Computed values

compound & symmetry & case & theory & remark & result & observed \\
\hline
In4GaSb5 & R3m, #160 & - & r²SCAN & doubtful & density of states within about 0.2 eV of the Fermi level 0.021 states/eV per atom & - \\
ZnCo2Ge & Fm-3m, #225 & fixed FeCo2Ge cell & r²SCAN & - & density of states within about 0.2 eV of the Fermi level 0.497 states/eV per atom; mean Fermi velocity 5.135 10⁵ m/s; spin polarisation near the Fermi level 24.98 %; largest spin moment on one atom 0.571 μB & - \\
Ge2Si3C3Sn2 & P3m1, #156 & - & r2SCAN+rVV10 & - & density of states within about 0.2 eV of the Fermi level 0.141 states/eV per atom & - \\
GaAlNP & Pmm2, #25 & +1% (010) biaxial strain & LDA & doubtful & density of states within about 0.2 eV of the Fermi level 0.039 states/eV per atom & - \\
tungsten mononitride & P63/mmc, #194 & - & GGA-PBE & - & density of states within about 0.2 eV of the Fermi level 0.316 states/eV per atom; energy relative to the P63mc structure -1.68 meV/atom & - \\
RuNi2Ga & Fm-3m & at 12 GPa & GGA-PBEsol & - & density of states within about 0.2 eV of the Fermi level 1.397 states/eV per atom; mean Fermi velocity 1.531 10⁵ m/s; spin polarisation near the Fermi level -43.16 %; largest spin moment on one atom 0.594 μB & - \\
Ag3Sb & Pm-3m, #221 & at 5 GPa & PW91 & - & density of states within about 0.2 eV of the Fermi level 0.278 states/eV per atom & - \\
GeSb2S4 & - & sheet, fixed GeSb2Se4 cell & rev-vdW-DF2 & doubtful & density of states within about 0.2 eV of the Fermi level 0.136 states/eV per atom & - \\
trigonal GST124 & - & - & LDA & doubtful & density of states within about 0.2 eV of the Fermi level 0.335 states/eV per atom & - \\
FeB-type thorium monosilicide & - & - & r2SCAN+SOC & - & density of states within about 0.2 eV of the Fermi level 0.550 states/eV per atom & - \\
Nb3W3Zn4 & Amm2 & -3.6% biaxial strain in the (010) plane, other dimensions held & GGA-PBEsol & - & density of states within about 0.2 eV of the Fermi level 0.397 states/eV per atom & - \\
WTaSe2Te2 & P-6m2, #187 & - & GGA-PBE & - & density of states within about 0.2 eV of the Fermi level 0.521 states/eV per atom & - \\
Mn2RhCo & Fm-3m, #225 & - & GGA-PBE & - & density of states within about 0.2 eV of the Fermi level 0.697 states/eV per atom; mean Fermi velocity 3.342 10⁵ m/s; spin polarisation near the Fermi level 79.44 %; largest spin moment on one atom 3.073 μB & - \\
NbSSe & R3m, #160 & - & LDA & - & density of states within about 0.2 eV of the Fermi level 0.842 states/eV per atom; mean Fermi velocity 2.550 10⁵ m/s & - \\
CoNiGe2 & Pmc21, #26 & - & GGA-PBE & - & density of states within about 0.2 eV of the Fermi level 0.374 states/eV per atom & - \\
Ge2Sn3 & R-3m, #166 & - & AM05 & - & density of states within about 0.2 eV of the Fermi level 0.168 states/eV per atom & - \\
LiMgSb & P4/nmm, #129 & - & PBE+D3(BJ) & - & density of states within about 0.2 eV of the Fermi level 0.175 states/eV per atom & - \\
Hf2Zr2C3N & R3m & +3% uniaxial strain along [0001], other dimensions held & LDA & - & density of states within about 0.2 eV of the Fermi level 0.172 states/eV per atom; energy relative to the unstrained cell 16.73 meV/atom; uniaxial stress, positive in tension 14.46 GPa & - \\
NiAs-type SnCu & P63/mmc & +0.5% uniaxial strain along [0001] & PBEsol+D3(BJ) & - & density of states within about 0.2 eV of the Fermi level 0.321 states/eV per atom; mean Fermi velocity 11.16 10⁵ m/s & - \\
LiRu3S6 & P-3m1 & - & PBE+D3(BJ) & - & density of states within about 0.2 eV of the Fermi level 1.112 states/eV per atom; spin polarisation near the Fermi level -8.31 %; largest spin moment on one atom 0.370 μB & - \\
B11 TiCu & - & - & LDA & - & density of states within about 0.2 eV of the Fermi level 0.600 states/eV per atom; mean Fermi velocity 3.855 10⁵ m/s & - \\
Ti4TeS3 & P-6m2, #187 & - & GGA-PBE & - & density of states within about 0.2 eV of the Fermi level 0.626 states/eV per atom & - \\
TaMoSe4 & Cm, #8 & -1% (100) biaxial strain & PBE+D3(BJ) & - & density of states within about 0.2 eV of the Fermi level 0.543 states/eV per atom; energy relative to the unstrained cell 2.908 meV/atom; mean in-plane stress, positive in tension -2.197 GPa & - \\
Ta2W3CN4 & P-6m2 & - & r²SCAN & - & density of states within about 0.2 eV of the Fermi level 0.364 states/eV per atom & - \\
lepidocrocite (HFeO2) & Cmcm & at 10 GPa & WC & not the ground state & density of states within about 0.2 eV of the Fermi level 0.835 states/eV per atom; spin polarisation near the Fermi level -25.20 %; largest spin moment on one atom 3.245 μB & HFeO2 (Pnma): ordered moment = 4.45 μB (for Fe, at 15 K, by neutron diffraction, on a powder) \\
Mn2PtNi5 & Pmmm, #47 & +2% [100] uniaxial strain & r²SCAN & - & density of states within about 0.2 eV of the Fermi level 0.512 states/eV per atom; spin polarisation near the Fermi level -18.47 %; largest spin moment on one atom 3.657 μB & - \\
hcp cobalt & - & - & WC & - & density of states within about 0.2 eV of the Fermi level 0.848 states/eV per atom; spin polarisation near the Fermi level -61.68 %; largest spin moment on one atom 1.613 μB & ordered moment = 1.71 μB (powder, for Co) \\
SrSn2 & P6/mmm, #191 & fixed SrGa2 cell & LDA & - & density of states within about 0.2 eV of the Fermi level 0.463 states/eV per atom; elastic constant C11 165.6 GPa; elastic constant C12 255.6 GPa; elastic constant C13 55.93 GPa; elastic constant C33 79.09 GPa; elastic constant C44 34.62 GPa & - \\
LaIrSi3 & I4mm, #107 & -2.25% (110) biaxial strain, out-of-plane dimension fixed & AM05 & - & density of states within about 0.2 eV of the Fermi level 0.319 states/eV per atom; energy relative to the unstrained cell 19.41 meV/atom; mean in-plane stress, positive in tension -8.143 GPa & - \\
Co5Ge2Si3 & P4/mmm, #123 & - & LDA & - & density of states within about 0.2 eV of the Fermi level 0.831 states/eV per atom; spin polarisation near the Fermi level -19.35 %; largest spin moment on one atom 0.463 μB & - \\
silver & - & - & r²SCAN & - & density of states within about 0.2 eV of the Fermi level 0.257 states/eV per atom; mean Fermi velocity 14.73 10⁵ m/s; shear modulus (Hill average) 29.53 GPa; Young's modulus (Hill average) 80.87 GPa; elastic constant C11 124.0 GPa; elastic constant C12 92.82 GPa & shear modulus = 27 GPa, Young's modulus = 76 GPa (fcc), C11 = 124 GPa (fcc, 298 K), C12 = 93.4 GPa (single crystal, 293 K) \\
InGaSb2 & R-3m, #166 & - & GGA-PBEsol & - & density of states within about 0.2 eV of the Fermi level 0.569 states/eV per atom; mean Fermi velocity 9.116 10⁵ m/s; shear modulus (Hill average) 15.89 GPa; Young's modulus (Hill average) 43.81 GPa; elastic constant C11 81.47 GPa; elastic constant C12 40.90 GPa & - \\